First-principles data

formula; symmetry; system; functional; remark; result; experiment
trigonal TiMoSSe₃; P3m1; -; HSE06+D3(BJ); -; "electronic density of states near the Fermi level (within about 0.2 eV) 0.146 states/eV per atom; G_VRH 37.46 GPa; VRH-averaged elastic modulus E 93.00 GPa; elastic stiffness constant C11 186.2 GPa; elastic stiffness constant C12 52.39 GPa; elastic stiffness constant C13 14.46 GPa"; -
BaSbP; Cmmm; at 4.5 GPa; r²SCAN; -; "a 4.060 Å; lattice parameter b 19.02 Å; lattice parameter c 4.373 Å; D_calc 5.706 g/cm^3; ⟨d_NN⟩ 2.851 Å; mean bond length between the P site and its 2 nearest neighbours 2.303 Å"; -
orthorhombic HgS; Pmmn; -; PBEsol; -; "D_calc 6.892 g/cm^3; ⟨d_NN⟩ 2.521 Å; a 4.187 Å; lattice parameter b 13.00 Å; lattice parameter c 6.180 Å; mean bond length between the S site and its 4 nearest neighbours 2.567 Å"; HgS (phase not stated): density 8.1 g/cm³ (given as specific gravity)
monoclinic MoTlOCl₄; C2; (100) plane strained biaxially by +1.5%, remaining dimensions unchanged; HSE06; -; calculated band gap 1.90 eV; -
tetragonal HgTe; P4₂/mnm; (001) biaxial strain, ε = +0.5%; r²SCAN; -; strain perpendicular to the (001) plane -0.436 %; -
tetragonal ZrTiGe; P4/nmm; -; vdW-DF-cx; -; electronic density of states near the Fermi level (within about 0.4 eV) 0.843 states/eV per atom; -
GaAl2P3; P3m1; -1.6% uniaxial strain along [0001]; PBEsol on HSE06 bands+SOC; doubtful; "hole mobility parallel to the applied stress at 300 K 565.5 cm²/Vs; average hole mobility perpendicular to the stress at 300 K 100.3 cm²/Vs"; -
tetragonal LaIrAl₆; P4/mmm; -; PET-MAD-S 1.6 (machine-learned potential); -; mean atomic volume 19.3 Å³/atom; -
CdZn6S7; R3m; +3.6% shear strain between [11-20] and [0001]; PBE0; -; calculated band gap 3.41 eV; -
MgCd3Pb2O8; R-3m; -; PET-OMat-S+D3(BJ) (machine-learned potential); -; "G_VRH 26.87 GPa; VRH-averaged elastic modulus E 74.94 GPa; elastic stiffness constant C11 156.4 GPa; elastic stiffness constant C12 106.2 GPa; elastic stiffness constant C13 90.49 GPa; elastic stiffness constant C33 182.0 GPa"; -
Ag3PS4; Pmn21; -; LDA; -; E_form -0.27 eV per atom; -
ZrTeS4; P2/m; +1.8% shear strain between [100] and [010]; SOGGA11-X; -; calculated minimum direct energy gap 3.070 eV; -
Cu3Au-type TiIr₃; -; (111) biaxial strain, ε = -1%; r²SCAN; -; "electronic density of states near the Fermi level (within about 0.2 eV) 0.632 states/eV per atom; mean magnitude of the group velocity on the Fermi surface 5.024 10⁵ m/s; strain energy 6.798 meV/atom; average in-plane normal stress (+ tensile, − compressive) -7.837 GPa"; -
rhombohedral Cu₃S₂; R32; keeping the Pd₃S₂ lattice; MACE-MPA-0 (machine-learned potential); without LO-TO splitting; top zone-centre optical mode 234 1/cm; -
Li2TlAsO4; I-42m; -; GAM; without LO-TO splitting; top zone-centre optical mode 763 1/cm; -
antiperovskite La3InO; Pm-3m; -; HSE06; -; E_form -1.52 eV per atom; -
tetragonal Mg₂Cd₃Te₅; I4̄m2; -; DD-r2SCANH+SOC; -; calculated band gap 2.33 eV; Cd0.6Mg0.4Te (alloy, F-43m): band gap 2.35 eV (film, 5 K)
AlN; Fm-3m; -; r²SCAN; without LO-TO splitting; top zone-centre optical mode 475 1/cm; AlN (F-43m): highest zone-centre phonon 646 cm⁻¹ (film, infrared spectroscopic ellipsometry)
monoclinic BaSnS₂; P2₁/m; -; HSE06; -; calculated band gap 1.23 eV; BaSnS2 (monoclinic, P21/c): band gap 2.4 eV
CuAl5; P-62m; -; PBEsol; -; calculated band gap 0.00 eV; -
monoclinic Mg₂SnS₃O; Cm; [001], [010] shear strain component = +5.4%; PBEsol; -; calculated band gap 0.31 eV; -
Sr2HfS4; I4/mmm; -; HLE16; -; "hole conductivity effective mass (directional harmonic mean) 1.099 mₑ; median photon energy hν for optical transitions 5.314 eV"; -
rhombohedral TiNbP₂; R3m; -; PBEsol; -; mean atomic volume 15.4 Å³/atom; -
monoclinic ZrTaWMo; Pm; -; PBEsol+DMFT; -; "maximum dynamically screened moment of a d shell in the paramagnetic state 0.110 Bohr magnetons; max. instantaneous d moment 1.751 Bohr magnetons; mass enhancement m*/m 1.023"; -
rhombohedral CdO; R3m; -; HSE06; doubtful: it includes the strain energy of another functional's geometry; energy relative to zinc blende -9.56 meV/atom; -
hexagonal LaZnSi; P6̄m2; -; LDA; -; min. optical phonon freq. at Γ (imag. as negative) 114.0 1/cm; -
orthorhombic BaAlInSe₂Te₂; Ama2; -; WC; -; calculated band gap 1.75 eV; -
MoNi2Ru; P4/mmm; -; HSE06; -; "electronic density of states near the Fermi level (within about 0.2 eV) 0.947 states/eV per atom; mean magnitude of the group velocity on the Fermi surface 4.198 10⁵ m/s; G_VRH 108.0 GPa; VRH-averaged elastic modulus E 286.1 GPa; elastic stiffness constant C11 430.6 GPa; elastic stiffness constant C12 201.5 GPa"; -
monoclinic Rb₂Li₃I₅; C2/m; -; r²SCAN; -; "S-wave velocity of the polycrystalline material 1.354 km/s; Θ_D (elastic) 134.9 K"; -
tetragonal LiZn₂AlO₄; I4̄2m; -; evGW0@PBEsol; -; calculated minimum direct energy gap 4.989 eV; -
monoclinic Ga₂AlN₂Sb; Cm; -; PET-OMAD-S (machine-learned potential); without LO-TO splitting; top zone-centre optical mode 698 1/cm; -
rhombohedral PdPtH₆; R3̄; (101̄0) biaxial strain, ε = -1.6%; TM; -; "electronic density of states near the Fermi level (within about 0.2 eV) 0.149 states/eV per atom; strain energy 0.908 meV/atom; average in-plane normal stress (+ tensile, − compressive) -1.284 GPa"; -